First-principles data

Q: What does DFT-PBE give for Sm2NiAlO6 (space group P4/mmm) (at 4.5 GPa)?
A: The volume is 10 Å³ per atom.

Task: estimate the DFT-PBEsol result for TiWSi4 (space group Amm2) (-3.6% uniaxial strain along [001]).
Answer: volume 14 Å³ per atom

Q: What does SevenNet-l3i5 (machine-learned potential) give for ZrHf4CN4 (space group R3m)?
A: The volume is 12 Å³ per atom.

Q: What does DFT-PBEsol give for ScPb2TaS6 (space group Fm-3m)?
A: The volume is 23 Å³ per atom.

Q: What does DFT-PBE give for BiCd2Br (space group P-6m2)?
A: The volume is 31 Å³ per atom.

Task: estimate the DFT-PBE result for TaSi2CGe2 (space group Cm).
Answer: volume 17 Å³ per atom

Task: estimate the PET-OMAD-S (machine-learned potential) result for β-brass (ZnCu) (space group Pm-3m) (pressurized to 5 GPa).
Answer: volume 12 Å³ per atom
Experimentally, ZnCu (Pm-3m) at ambient pressure has a volume of 12.77 Å³/atom (diffraction).

Q: What does DFT-PBE give for Al8Fe4Y (space group I4/mmm)?
A: The volume is 15 Å³ per atom.